Calculated properties

r²SCAN predicts that delafossite copper indium oxide (space group R3̄m) has a mean atomic volume of 13.7 A^3/atom. In the lab, CuInO2 (R-3m) shows a volume of 13.60 Å³/atom (diffraction).
r²SCAN predicts that the (311) facet of columbite-(Mn) (manganese niobate) has a γ_surf of 1.01 J/m².
r²SCAN gives Ruddlesden-Popper Sr₃Fe₂O₇ a modulus of rigidity of 81 GPa and a modulus of elasticity of 205 GPa.
r2SCAN+U gives CsCrF4 (space group P-62m) a heat of formation of -3.12 eV atom⁻¹.